DFT-HSE06 predicts that La2Zn2AsSbO2 (P4mm, tetragonal) (+0.8% biaxial strain in the (001) plane) has an a of 4.194 Å, a unit-cell parameter c of 9.315 Å, a ρ of 6.458 g/cm3, a ⟨dNN⟩ of 2.510 Å, a distance from antimony to the closest atom in its first coordination shell of 2.716 Å and a longest Sb–neighbour distance in the first coordination sphere of 2.716 Å.
vdW-DF2 gives Zr3C2 (P-3m1, trigonal) (remark: without LO-TO splitting) a highest Γ-point phonon frequency of 512 cm^-1.
rVV10 predicts that As4Se3Te3 (Cm) (-3% biaxial strain in the (100) plane) has an E(ε) − E(0) of 14.05 meV/atom and a mean in-plane stress (negative in compression) of -2.913 GPa.
DFT-r2SCAN gives KAs4O6Cl (P6/mmm) a V/N of 17.8 Å³/atom. When KAs4O6Cl (P6/mmm) is measured, the volume is 17.68 Å³/atom (diffraction).
DFT-HSE06 gives BaSrCaFeS6 (F-43m) a formation energy of -1.13 eV per atom.
DFT-r2SCAN predicts that Ta3NbAsSb3 (Cm, monoclinic) has a theoretical band-gap energy of 0.00 eV.
HSE03 gives Nb2CSi (Imm2) a V/N of 13.0 Å³/atom.
MACE-MPA-0 (machine-learned potential) gives In2Al5N4As3 (Cm, monoclinic) (remark: doubtful: it relaxed to a cell whose proportions differ from the given one's by over 8%) a ΘD (elastic) of 374.4 K.